* orthorhombic barium copper manganese arsenide (Ba₂CuMn₂As₄) (space group Ibam, #72): DFT (PBE) a-axis lattice constant 11.22 angstrom, unit cell dimension b 12.62 angstrom, c lattice constant 5.975 angstrom
* CsH2PO4 (space group P21/m), -3% uniaxial strain along [001]: DFT (r2SCAN) a-axis lattice constant 4.929 angstrom, unit cell dimension b 6.365 angstrom, c lattice constant 7.645 angstrom, crystal density 3.328 g cm⁻³, nearest-neighbor distance averaged over all atoms 1.461 angstrom, minimum first-shell coordination distance d_min of P 1.502 angstrom [experimental value: CsH2PO4 (P21/m): a = 7.912, b = 6.383, c = 4.882 Å (295 K, on the paper's own axes); unstrained CsH2PO4 (monoclinic, P21/m): density 3.2 g/cm³]
* orthorhombic AgNS₂ (space group Imm2, #44): r2SCAN+D3(BJ) a-axis lattice constant 2.800 angstrom, unit cell dimension b 9.666 angstrom, c lattice constant 5.212 angstrom, crystal density 4.378 g cm⁻³, nearest-neighbor distance averaged over all atoms 1.772 angstrom, minimum first-shell coordination distance d_min of Ag 2.135 angstrom
* tetragonal NbMn₁₀Bi₅ intermetallic (space group I422, #97): DFT (PBE) a-axis lattice constant 10.51 angstrom, c lattice constant 5.573 angstrom
* rhombohedral InBP₂ (space group R3m, #160), at a pressure of 4.5 GPa: DFT (PBEsol) a-axis lattice constant 3.538 angstrom, c lattice constant 18.75 angstrom, crystal density 4.597 g cm⁻³, nearest-neighbor distance averaged over all atoms 2.092 angstrom
* rhombohedral zirconium titanium chromium nitride (ZrTi₂Cr₂N₅) (space group R3m, #160): DFT (PBE) a-axis lattice constant 3.061 angstrom, c lattice constant 36.14 angstrom, crystal density 6.135 g cm⁻³, nearest-neighbor distance averaged over all atoms 2.119 angstrom, minimum first-shell coordination distance d_min of Cr 2.085 angstrom, longest center-to-vertex distance in the Cr coordination polyhedron 2.104 angstrom
* Hf3Nb3C5 (space group Cm), -2% biaxial strain in the (100) plane: DFT (PBE) a-axis lattice constant 5.653 angstrom, unit cell dimension b 9.456 angstrom, c lattice constant 5.481 angstrom, crystal density 10.48 g cm⁻³, nearest-neighbor distance averaged over all atoms 2.154 angstrom, minimum first-shell coordination distance d_min of Nb 2.104 angstrom
* trigonal ordered Si₀.₅Ge₀.₂₅Sn₀.₂₅ (space group P3m1, #156), -1.5% strain applied along the [112̄0] axis: DFT (LDA) a-axis lattice constant 4.037 angstrom, c lattice constant 13.37 angstrom, crystal density 4.403 g cm⁻³, nearest-neighbor distance averaged over all atoms 2.419 angstrom, minimum first-shell coordination distance d_min of Ge 2.368 angstrom, longest center-to-vertex distance in the Ge coordination polyhedron 2.626 angstrom
* cubic potassium nickel zinc fluoride (K₄Ni₃ZnF₁₂) (space group Im3̄m, #229): PBE+U a-axis lattice constant 8.163 angstrom
* CdHgSeTe (space group P3m1), -3% biaxial strain in the (0001) plane: DFT (r2SCAN) a-axis lattice constant 4.370 angstrom, c lattice constant 7.546 angstrom, crystal density 6.915 g cm⁻³, nearest-neighbor distance averaged over all atoms 2.685 angstrom, minimum first-shell coordination distance d_min of Hg 2.691 angstrom, longest center-to-vertex distance in the Hg coordination polyhedron 2.813 angstrom
* orthorhombic PbSnSTe (space group Pmn2₁, #31), ε_biax = -3% in the (010) plane: rev-vdW-DF2 a-axis lattice constant 4.201 angstrom, unit cell dimension b 12.23 angstrom, c lattice constant 4.409 angstrom, crystal density 7.118 g cm⁻³, nearest-neighbor distance averaged over all atoms 2.856 angstrom, minimum first-shell coordination distance d_min of Pb 2.708 angstrom
* tetragonal ordered Hf₀.₈Ti₀.₂N (space group I4/mmm, #139), ε_biax = +0.5% in the (001) plane: DFT (r2SCAN) a-axis lattice constant 3.171 angstrom, c lattice constant 22.39 angstrom, crystal density 12.27 g cm⁻³, nearest-neighbor distance averaged over all atoms 2.203 angstrom, minimum first-shell coordination distance d_min of N 2.139 angstrom, longest center-to-vertex distance in the N coordination polyhedron 2.293 angstrom
* monoclinic Ni₃IrGe₂Si₂ (space group Pm, #6): DFT (PBE) a-axis lattice constant 5.347 angstrom, unit cell dimension b 3.439 angstrom, c lattice constant 5.923 angstrom, crystal density 8.686 g cm⁻³, nearest-neighbor distance averaged over all atoms 2.345 angstrom, conventional unit cell angle β 90.02 deg
* orthorhombic gadolinium nickel germanide (Gd₃NiGe₂) (space group Pnma, #62): PBE+U a-axis lattice constant 11.60 angstrom, unit cell dimension b 4.182 angstrom, c lattice constant 11.51 angstrom [experimental value: a = 11.473 Å (on the paper's own axes)]
* monoclinic Zr₃Hf₃N₄O₆ (space group Cm, #8), +2% strain applied along the [010] axis: DFT (r2SCAN) a-axis lattice constant 10.41 angstrom, unit cell dimension b 4.126 angstrom, c lattice constant 10.54 angstrom, crystal density 7.050 g cm⁻³, nearest-neighbor distance averaged over all atoms 2.080 angstrom, minimum first-shell coordination distance d_min of Hf 1.979 angstrom
* dhcp Al, ε_biax = +1% in the (0001) plane: DFT (PBE) a-axis lattice constant 2.882 angstrom, c lattice constant 9.342 angstrom, crystal density 2.667 g cm⁻³, nearest-neighbor distance averaged over all atoms 2.868 angstrom, minimum first-shell coordination distance d_min of Al 2.868 angstrom, longest center-to-vertex distance in the Al coordination polyhedron 2.882 angstrom [experimental value: unstrained Al (cubic, Fm-3m): density 2.7 g/cm³ (293 K)]
* rhombohedral yttrium scandium indium nitride (Y₂ScInN₄) (space group R3m, #160): DFT (PBE) a-axis lattice constant 3.387 angstrom, c lattice constant 32.60 angstrom, crystal density 6.054 g cm⁻³, nearest-neighbor distance averaged over all atoms 2.359 angstrom, minimum first-shell coordination distance d_min of Y 2.395 angstrom, longest center-to-vertex distance in the Y coordination polyhedron 2.438 angstrom
* monoclinic AlGa₇P₃As₅ (space group Pm, #6), ε_biax = -1% in the (001) plane: DFT (PBEsol) a-axis lattice constant 6.763 angstrom, unit cell dimension b 3.906 angstrom, c lattice constant 13.14 angstrom, crystal density 4.772 g cm⁻³, nearest-neighbor distance averaged over all atoms 2.380 angstrom, minimum first-shell coordination distance d_min of Al 2.363 angstrom
* NbWCN (space group Pmn21): DFT (LDA) a-axis lattice constant 2.897 angstrom, unit cell dimension b 5.657 angstrom, c lattice constant 5.042 angstrom, crystal density 12.17 g cm⁻³, nearest-neighbor distance averaged over all atoms 2.170 angstrom
* tetragonal HfPbO₂S (space group P4/mmm, #123), at a pressure of 9 GPa: DFT (LDA) a-axis lattice constant 3.989 angstrom, c lattice constant 4.901 angstrom, crystal density 9.575 g cm⁻³, nearest-neighbor distance averaged over all atoms 2.251 angstrom, minimum first-shell coordination distance d_min of Pb 2.821 angstrom, longest center-to-vertex distance in the Pb coordination polyhedron 3.160 angstrom
* tetragonal Ir₂CoSn₇ intermetallic (space group I4/mmm, #139): DFT (PBE) a-axis lattice constant 9.478 angstrom, c lattice constant 9.375 angstrom
* hexagonal indium copper gallium oxide (InCuGa₂O₄) (space group P6̄m2, #187): DFT (PBE) a-axis lattice constant 3.027 angstrom, c lattice constant 12.39 angstrom, crystal density 6.448 g cm⁻³, nearest-neighbor distance averaged over all atoms 1.998 angstrom
* hexagonal Mn₃Ir intermetallic (space group P6₃/mmc, #194): DFT (PBE) a-axis lattice constant 5.166 angstrom, c lattice constant 4.042 angstrom, crystal density 12.69 g cm⁻³, nearest-neighbor distance averaged over all atoms 2.461 angstrom [experimental value: Mn3Ir (L12 (AuCu3 type), Pm-3m): density 11070 kg/m³]
* rhombohedral HgBa₂B₂O₆ (space group R3̄m, #166), at a pressure of 4 GPa: DFT (PBE) a-axis lattice constant 5.463 angstrom, c lattice constant 17.67 angstrom, crystal density 6.466 g cm⁻³, nearest-neighbor distance averaged over all atoms 1.729 angstrom, minimum first-shell coordination distance d_min of O 1.388 angstrom, longest center-to-vertex distance in the O coordination polyhedron 1.388 angstrom
* tetragonal CoTeVO₆ (space group P4₂nm, #102): PBE+U a-axis lattice constant 4.620 angstrom, c lattice constant 9.256 angstrom
* hexagonal potassium telluride (K₂Te) (space group P6₃/mmc, #194): DFT (LDA) a-axis lattice constant 5.665 angstrom, c lattice constant 7.327 angstrom, crystal density 3.356 g cm⁻³, nearest-neighbor distance averaged over all atoms 3.402 angstrom [experimental value: K2Te (fluorite, Fm-3m): density 2.52 g/cm³ (pycnometric)]
* cubic lithium gold antimonide (Li₂AuSb) (space group F4̄3m, #216), +2.4% strain applied along the [111] axis: DFT (r2SCAN) a-axis lattice constant 6.579 angstrom, crystal density 7.762 g cm⁻³, nearest-neighbor distance averaged over all atoms 2.826 angstrom, minimum first-shell coordination distance d_min of Au 2.821 angstrom, average lateral strain -0.418 % [experimental value: unstrained Li2AuSb (fcc, 16 atoms per cell, F-43m): a = 6.442 Å (X-ray diffraction)]
* PtMoS4 (space group P2/m): rev-vdW-DF2 a-axis lattice constant 5.245 angstrom, unit cell dimension b 3.405 angstrom, c lattice constant 6.237 angstrom, crystal density 6.251 g cm⁻³, nearest-neighbor distance averaged over all atoms 2.415 angstrom, conventional unit cell angle β 91.15 deg
* tetragonal LiZn₂Al₂ intermetallic (space group P4/nmm, #129): DFT (PBEsol) a-axis lattice constant 3.786 angstrom, c lattice constant 12.09 angstrom, crystal density 3.672 g cm⁻³, nearest-neighbor distance averaged over all atoms 2.590 angstrom
* spinel Sn₃N₄ (space group Fd3̄m, #227), at a pressure of 6 GPa: DFT (r2SCAN) a-axis lattice constant 8.957 angstrom, crystal density 7.620 g cm⁻³, nearest-neighbor distance averaged over all atoms 2.100 angstrom, minimum first-shell coordination distance d_min of N 2.074 angstrom, longest center-to-vertex distance in the N coordination polyhedron 2.164 angstrom, volumetric strain -2.935 % [experimental value: Sn3N4 (Fd-3m) at ambient pressure: a = 9.037 Å (powder, neutron diffraction); Sn3N4 (γ, spinel, Fd-3m) at ambient pressure: density 7.42 g/cm³]
* orthorhombic In₆P₅As (space group C222, #21), ε_biax = +2.4% in the (001) plane: DFT (r2SCAN) a-axis lattice constant 6.082 angstrom, unit cell dimension b 18.23 angstrom, c lattice constant 5.781 angstrom, crystal density 4.758 g cm⁻³, nearest-neighbor distance averaged over all atoms 2.584 angstrom, minimum first-shell coordination distance d_min of In 2.577 angstrom
* trigonal ruthenium cobalt nickel silicide (RuCoNiSi₆) (space group P3m1, #156): DFT (PBE) a-axis lattice constant 3.860 angstrom, c lattice constant 9.606 angstrom, crystal density 5.187 g cm⁻³, nearest-neighbor distance averaged over all atoms 2.338 angstrom